We ran r2SCAN on the (101) surface plane of V2B3 in Cmcm, #63 and found that its E_surf is 3.0 J/m2.
We ran r2SCAN+rVV10 with the gap of HSE06, with independent particles on beta-TaON in P21/c and found that its optical constant k of the film at 633 nm is 0.00 and its refractive index n of the film at 633 nm is 2.79.
We ran PBEsol on Y2BiO2 in I4/mmm, #139 (wavelength: 633, thickness: 10) and found that its reflectance difference between polarizations at 633 nm is 43 points, its volume-normalized absorption cross-section of a small spherical particle in water, averaged over λ = 400–700 nm is 20.2 μm² per μm³, its volume-normalized absorption cross-section of a small spherical particle in water, averaged over λ = 700–1350 nm is 7.7 μm² per μm³ and its imaginary part of the interband dielectric function averaged over 800–2500 nm is 2.6.
When La2Pd6Sb in R-3m, #166 is calculated with r2SCAN, the net spin moment is 0.0 μB per atom.
We ran Boltzmann equation in PBEsol on GaSi2Sb in I-42d, #122 (temperature: 300) and found that its PBEsol-BTE ⟨κ_lat⟩ at 300 K is 42.92 W/m·K, its lattice thermal conductivity along the least conductive direction at 300 K (BTE, PBEsol) is 39.58 W/m·K, its κL,max/κL,min at 300 K from the PBEsol phonon BTE is 1.13, its phonon ⟨Γ/ω⟩ at 300 K (PBEsol, BTE) is 0.30 % and its relative contribution of phonon coherences to the lattice thermal conductivity at 300 K (BTE, PBEsol) is 0.38 %.
When SrAg4Cd in Cmmm, #65 is calculated with r2SCAN, from the Fermi surface, the mean plasma energy ħω_p is 6.19 eV.
Experimentally, IrGe (Pnma) has a superconducting temperature of 4.7 K. We ran anisotropic Eliashberg theory in r2SCAN on IrGe in Pnma, #62 and found that its Tc (anisotropic Eliashberg, r2SCAN) is 4.5 K.
When ordered InAs0.25P0.75 in I-42m, #121 is calculated with at 0 K, r2SCAN+rVV10, the largest clamped electro-optic coefficient is 3.04 pm/V, the clamped n³r along the optimal direction is 99.7 pm/V and the highest ratio of constant-strain n³r to relative permittivity along the field is 7.58 pm/V.
We ran TASK on Sn2Te5 in C2/m, #12 and found that its calculated Eg^dir − Eg (TASK) is 0.22 eV.
We ran r2SCAN on Ca2ZrO4 in Pbca, #61 and found that its bulk modulus is 131 GPa.
When Y2Cu2Sn in Cmmm is calculated with r2SCAN, the net spin moment is 0.0 μB per atom.
When Zr2SnO6 in P-31m, #162 is calculated with r2SCAN, the calculated electronic band gap is 3.0 eV.